{"formula": "cubic Na2S", "case": "+2% biaxial strain in the (001) plane", "xc": "r²SCAN+D4", "calculated smallest direct gap [eV]": 3.038}
{"formula": "BAl2As3", "sg": "I-4m2", "xc": "LAK", "calculated smallest direct gap [eV]": 1.411}
{"formula": "zinc-blende Si0.5Ge0.5", "case": "-1.6% biaxial strain in the (001) plane", "xc": "GW (G0W0 from PBE)", "calculated smallest direct gap [eV]": 2.610}
{"formula": "wurtzite GaN", "case": "-3% biaxial strain in the (0001) plane, other dimensions held", "xc": "HSE06@PBE", "calculated smallest direct gap [eV]": 3.541, "experimental value": "unstrained GaN (wurtzite, P63mc): band gap 3.4 eV (optical)"}